Computed values

We ran EV93 on the (11-20) facet of La2CoAlO6 (lanthanum cobalt aluminum oxide) (R-3) (film thickness 10.7 Å) and found that its calculated minimum direct band gap is 0.653 eV.
We ran HSE06 hybrid DFT on the (010) Ag2SiSe3 surface (P21/c) (film thickness 6.9 Å) and found that its calculated minimum direct band gap is 2.362 eV.
When a (001)-oriented film of Ca2CdO3 (calcium cadmium oxide) (approximately 10 Å thick, {110} in cubic notation) is calculated with HSE06 hybrid DFT, the calculated minimum direct band gap is 2.611 eV.
We ran vdW-DF3-opt1 on an isolated sheet of VSe2H (R3m) (5L) and found that its calculated minimum direct band gap is 1.620 eV.
When YWN3 (yttrium tungsten nitride) (C2/m) is calculated with HSE06 hybrid DFT, the calculated minimum direct band gap is 1.490 eV.
We ran HISS on the (100) facet of K2LiScCl6 (potassium lithium scandium chloride) (I4/m) (film thickness 10.3 Å) and found that its calculated minimum direct band gap is 5.686 eV.
When Al3PAs2 (P63mc) is calculated with HSE06 hybrid DFT, the calculated minimum direct band gap is 2.617 eV and the harmonic mean of the directional hole effective masses is 0.339 m_e.
When the (001) scheelite RbReO4 surface (film thickness 9.7 Å) is calculated with HSE06 hybrid DFT, the calculated minimum direct band gap is 6.006 eV.
We ran DFT (PBEsol) on ordered Rb0.5K0.5SbS2 (C2) and found that its calculated minimum direct band gap is 1.598 eV.
We ran r2SCAN+rVV10 on BeCdSn2As4 (beryllium cadmium tin arsenide) (I-4) and found that its calculated minimum direct band gap is 0.459 eV.
We ran r2SCAN+D3(BJ) on the (100) KCaBrI2 surface (P21/m) (film thickness 17.5 Å) and found that its calculated minimum direct band gap is 4.475 eV.
Experimentally, bulk PbHfO3 (perovskite, Pbam) has a band gap of 3.4 eV (optical measurement). We ran HSE06 hybrid DFT on the (110) facet of PbHfO3 (lead hafnium oxide) (C2/m) (film thickness 7.5 Å) and found that its calculated minimum direct band gap is 4.130 eV.
We ran HSE03 on the (010) facet of CsCl2 (cesium chloride) (C2/m) (film thickness 4.7 Å) and found that its calculated minimum direct band gap is 3.352 eV.
We ran TM on an isolated sheet of ZrSnS4 (zirconium tin sulfide) (C2/c) (1 layer thick) and found that its calculated minimum direct band gap is 1.379 eV.
Measurements on P (black phosphorus, monolayer, Cmce) find an optical gap of 1.75 eV (monolayer, photoluminescence). We ran LDA (VWN) on an isolated sheet of P (P-3m1) (3L) and found that its calculated minimum direct band gap is 1.452 eV.
As measured, Ag2ZnSiS4 (Pc) has an optical gap of 3.28 eV. We ran r2SCAN+SOC on Ag2ZnSiS4 (Pmn21) and found that its calculated minimum direct band gap is 1.809 eV.